Computed values

rhombohedral TiMoCN (space group R3m, rhombohedral) / AM05 / volume: 9.8 Å³ per atom
B1 CaSe / r2SCAN / volume: 26.2 Å³ per atom
orthorhombic Ta2VRu3Si3 (space group Amm2, orthorhombic), at the lattice parameters of Zr2VRu3Si3 / PBEsol / mean distance to the nearest neighbour: 2.519 Å / mean distance from the Ta site to its 11 nearest neighbours: 2.824 Å
tetragonal Sr2HfZrO6 (space group I4/m, tetragonal) / HSE06@PBE / theoretical smallest direct gap: 5.704 eV
orthorhombic La2TiO5, uniaxial strain ∥ [100]: +1.6% / PBEsol / energy relative to the unstrained cell: 1.401 meV/atom / uniaxial stress, positive in tension: 1.929 GPa
GaP (space group Pa-3) / PET-MAD-S 1.6 (machine-learned potential) / bulk modulus: 77 GPa [experimental value: GaP (zincblende, F-43m): bulk modulus 88 GPa]
trigonal Ga5AlP6 (space group P3m1, trigonal), uniaxial strain ∥ [1-100]: +1% / PBE / hole mass (harmonic mean over directions): 0.264 m_e / energy relative to the unstrained cell: 0.812 meV/atom / uniaxial stress, positive in tension: 1.332 GPa
tetragonal HfTiO4 (space group I-4m2, tetragonal) / PBE / formation energy: -3.30 eV per atom [experimental value: HfTiO4 (orthorhombic alpha-PbO2 type, disordered, Pbcn): formation enthalpy -2034 kJ/mol (powder, 298 K, oxide-melt solution calorimetry with tabulated oxide enthalpies)]
hexagonal Fe3Al (space group P63/mmc, hexagonal), at p = 12 GPa / revTPSS / density of states within about 0.2 eV of the Fermi level: 0.722 states/eV per atom / spin polarisation near the Fermi level: -0.78 % / largest spin moment on one atom: 2.108 μB [experimental value: Fe3Al (phase not stated) at ambient pressure: ordered moment 1.5 μB (for Fe, 0 K, site A)]
cotunnite-type CaH2 (space group Pnma), -0.8% biaxial strain in the (010) plane / HSE06@PBE / theoretical smallest direct gap: 5.020 eV
monoclinic YGaAlN3 (space group P21, monoclinic) / PBEsol / volume: 12.7 Å³ per atom
tetragonal TiNb3Co4 (space group P4/mmm, tetragonal), +2% biaxial strain parallel to (001), zero out-of-plane strain / PW91 / net magnetic moment: 0.78 μB per atom
cubic In6NI3 (space group Fm-3m, cubic) / optB88-vdW (remark: doubtful: it includes the strain energy of another functional's geometry) / formation energy: 0.00 eV per atom
monoclinic GeSi2N4 (space group Cc, monoclinic), under biaxial strain of +1% in the (010) plane / PET-OMAD-S (machine-learned potential) / energy relative to the unstrained cell: 2.961 meV/atom / mean in-plane stress, positive in tension: 4.672 GPa
NaNbO3 (space group R3m), -0.75% biaxial strain in the (0001) plane / PBE / energy relative to the unstrained cell: 1.191 meV/atom / mean in-plane stress, positive in tension: -1.942 GPa
SiGeO4 (space group I-4m2) / PBE / shear modulus (Hill average): 109.9 GPa / Young's modulus (Hill average): 278.8 GPa / elastic constant C11: 373.3 GPa / elastic constant C12: 103.3 GPa / elastic constant C13: 138.9 GPa
monoclinic Ga4P3As (space group Cm, monoclinic) / HSE06@PBE / theoretical band gap: 2.16 eV [experimental value: GaP0.75As0.25 (alloy, F-43m): band gap 2.12 eV (300 K, indirect, single-crystal epitaxial film, optical measurement)]
hexagonal Cd3B2Pb3C2 (space group P-6m2, hexagonal), at p = 4 GPa / PBE / lattice constant a: 3.922 Å / lattice constant c: 14.23 Å / density: 8.795 g/cm³ / mean distance to the nearest neighbour: 2.383 Å / shortest distance from Pb to its first shell of neighbours: 2.264 Å / longest distance from Pb to its first shell of neighbours: 2.545 Å
rhombohedral ZrHf4Nb3N8 (space group R3m, rhombohedral), at p = 10 GPa / optB88-vdW / density of states within about 0.4 eV of the Fermi level: 0.305 states/eV per atom
tetragonal PbTiO3, under biaxial strain of +1% in the (001) plane / SCAN / theoretical band gap: 2.10 eV
tetragonal Cu2CdTiTe4 (space group I-42m, tetragonal) / PET-OMat-S (machine-learned potential) / lowest optical phonon at the zone centre (negative if imaginary): 41.83 cm⁻¹
rhombohedral BiRuO3 (space group R3c, rhombohedral), +1.6% biaxial strain parallel to (0001), zero out-of-plane strain / MACE-MPA-0 (machine-learned potential) / energy relative to the unstrained cell: 6.936 meV/atom / mean in-plane stress, positive in tension: 5.192 GPa
In2GaAlO6 (space group Cm) / MACE-MPA-0 (machine-learned potential) / formation energy: -2.05 eV per atom
monoclinic Ga4HfO8 (space group C2/m, monoclinic), at the lattice parameters of Ga4GeO8 / PBEsol (remark: doubtful) / hole mass (harmonic mean over directions): 1.226 m_e
BeCd4Zn3S8 (space group Pm) / r2SCAN+D4 / hole mass (harmonic mean over directions): 0.538 m_e
Ga2NP (space group P3m1) / PBE / formation energy: -0.20 eV per atom
tetragonal NaSnFBr2 (space group P4/mmm, tetragonal) / PET-MAD-S 1.6 (machine-learned potential) / volume: 30.6 Å³ per atom
trigonal LaYO3 (space group P3m1, trigonal), uniaxial strain ∥ [0001]: +1.5% / PBEsol (remark: doubtful) / longest distance from La to its first shell of neighbours: 2.594 Å
tetragonal Cd5S4Te (space group I-4m2, tetragonal) / PET-MAD-S 1.6 (machine-learned potential) / formation energy: -0.76 eV per atom
rhombohedral AlIn3O6 (space group R3, rhombohedral), -3% biaxial strain parallel to (10-10), zero out-of-plane strain / PBE / mean electron effective mass: 0.22 electron masses
1T-TiTe2 (space group P-3m1), +2.4% uniaxial strain along [1-100] / PBE+SOC / theoretical band gap: 0.00 eV [experimental value: unstrained TiTe2 (P-3m1): band gap 0 eV (metallic, no gap)]
monoclinic KH2PO3S (space group Cm, monoclinic), under biaxial strain of +2% in the (100) plane / PBE / volume: 15.6 Å³ per atom [experimental value: unstrained KH2PO3S (Cm): volume 14.40 Å³/atom (293 K, diffraction)]